Simulation summary

Compound & Space group & Case & Functional & Remark & Result & measured \\
\hline
Rb3Na2Hg9 & #71 & - & r2SCAN meta-GGA & - & magnetic moment 0.0 μB/atom & - \\
NaCl-type thulium monosulphide & - & - & r2SCAN+rVV10 & - & density ρ 8.55 g/cm^3; density of states at the Fermi level 0.40 per eV per atom & - \\
Sn2TeS & Pmn21 & temperature: 900, bands: hse06, doping: 19 & Boltzmann transport at a constant relaxation time (r2SCAN's bands fitted to HSE06's, with spin-orbit coupling) & - & Seebeck coefficient at 900 K and an electron concentration of 10¹⁹ cm⁻³ in the constant relaxation time approximation -459 μV K⁻¹; conductivity effective mass m*c for 10¹⁹ cm⁻³ n-type doping at 900 K 0.44 m0; Fermi surface complexity factor at an electron concentration of 10¹⁹ cm⁻³ and 900 K 4.6; maximum n-type power factor at 900 K (τ = 10 fs) 78.5 μW/(cm K²); peak thermoelectric power factor (PF) for electrons along the most favorable axis at 900 K with a constant relaxation time of 10 fs 140.2 μW/(cm K²); thermoelectric power factor (PF) anisotropy ratio, best/worst axis, with electron doping optimized for the best axis (T = 900 K) 3.4 & - \\
Rh3InBi2 & P63/mcm & - & rev-vdW-DF2 & - & E_form -0.1 eV per atom & - \\
K11Bi5O12 & #8 & - & HSE06 hybrid DFT & - & calculated band gap 1.3 eV & - \\
YScGaSbO7 & #46 & wavelength: 248, thickness: 2000, diameter: 50, bias: 3, gap: HSE06, bands: semilocal & HSE06, with r2SCAN's spin-orbit correction & - & calculated energy gap of the photodiode's absorbing layer 4.57 eV & - \\
Cu2HgSiTe4 & #31 & - & derived from AMSET without the carriers' screening of phonons (r2SCAN's bands fitted to HSE06's, with spin-orbit coupling), and from the phonons' Boltzmann equation (r2SCAN) & - & peak p-type ZT at 600 K with the lattice thermal conductivity scaled from 300 K 0.62 & - \\
Ag2Cr3Hf4Si3O24 & #1 & - & r2SCAN meta-GGA & - & E_form -2.6 eV per atom & - \\
scheelite-type lead(II) molybdate & - & (101) facet & r2SCAN meta-GGA & - & IP 6.2 eV & - \\
α-trizinc divanadate & - & (131) facet & r2SCAN meta-GGA & - & surface energy γ 0.7 J/m2 & - \\
NaBiSe2 & Fd-3m & - & r2SCAN+rVV10, at 300 K with vibrations & - & r2SCAN volume at 300 K including vibrational effects 26.82 Å3/atom & - \\
Lu2SnC & #166 & - & DFT (PBEsol) & - & cell volume per atom 20 Å3/atom & - \\
SrNi2Ge & #194 & (10-13) facet, spin polarization neglected & DFT (PBEsol) & - & surface energy γ 1.2 J/m2 & - \\
Ca2FeOsO6 & #36 & - & r2SCAN+U & - & cell volume per atom 11 Å3/atom & - \\
YTaRu4Sn2 & #123 & - & r2SCAN meta-GGA & - & magnetic moment 0.0 μB/atom & - \\
Tc3H & #167 & - & Meep, on r2SCAN & - & extinction ratio of the wire-grid polariser at a wavelength of 365 nm 43.4 dB; WGP transmittance at 365 nm 67 % & - \\
Hf5NbN6 & #12 & - & isotropic Eliashberg theory in r2SCAN & - & isotropic Eliashberg Tc 12.7 K & - \\
Be5PtTe6 & #115 & - & r2SCAN meta-GGA & - & modulus of rigidity 32 GPa; elastic modulus (E) 83 GPa & - \\
ScHfN2 & #59 & - & r2SCAN meta-GGA & - & density ρ 9.13 g/cm^3; energy above the lowest-energy combination of other phases 7 meV per atom; cohesive energy (E_coh) 7.13 eV per atom; density of states at the Fermi level 0.21 per eV per atom & - \\
ScAl6N7 & #173 & - & r2SCAN, of the electrons alone, at long wavelengths & - & double refraction 0.040; refraction index 2.137 & - \\
ZrSnF6 & #148 & - & r2SCAN+rVV10 & - & calculated band gap 4.5 eV & - \\
CsLiWO4 (caesium lithium tungstate) & #82 & - & HSE06 hybrid DFT & - & cell volume per atom 21 Å3/atom & - \\
YAs (yttrium monoarsenide) & #187 & - & r2SCAN meta-GGA & - & cell volume per atom 25 Å3/atom & YAs (Fm-3m): volume = 24.21 Å³/atom (diffraction) \\
MgCu2 & #194 & - & r2SCAN meta-GGA & - & spectral width of the hyperbolic region 0.00 eV; chroma C* 8; L* colour parameter 91; a* (+ red, − green) 0.00; CIELAB b* 8; smallest principal value of ħω_p 6.16 eV & - \\
K2BiNbO6 & #225 & - & HSE06 hybrid DFT & - & magnetic moment 0.0 μB/atom & - \\
La2CuAlO6 & #148 & - & r2SCAN+U & - & modulus of rigidity 83 GPa; elastic modulus (E) 217 GPa & - \\
Ni7O8 & C2/m & - & r2SCAN+U & - & calculated band gap 0.5 eV & - \\
CuAlSi2As4 & I-4 & (102) surface & r2SCAN meta-GGA & may be polar & surface energy γ 0.8 J/m2 & - \\
Sr3B2O6 & R-3c & temperature: 300 & Boltzmann equation in PET-MAD, on a structure that the potential relaxed and DFT didn't & - & relative weight of the Wigner coherence term in κ_lat at 300 K (BTE with an ML interatomic potential) 41.14 %; fraction of the scattering of heat-carrying phonons arising from four-phonon (4ph) processes at 300 K in a Boltzmann transport calculation with a machine learning interatomic potential (MLIP) 19.4 %; κ-weighted median phonon MFP (MLIP, BTE, 300 K) 1.5 nm; aa component of the lattice thermal conductivity tensor at 300 K (phonon Boltzmann equation, ML interatomic potential) 1.21 W/m-K; κph,b (300 K, MLIP + BTE) 1.21 W/m-K; c-axis lattice thermal conductivity at 300 K from the Boltzmann transport equation with a machine-learned potential 1.02 W/m-K & - \\
CdAlSiAs3 & P21 & - & r2SCAN meta-GGA & - & E_form -0.3 eV per atom & - \\
Pd2PtAl6 & #71 & - & r2SCAN meta-GGA & - & magnetic moment 0.0 μB/atom & - \\
Ti2Mo2In & #139 & - & r2SCAN meta-GGA & - & cell volume per atom 17 Å3/atom & - \\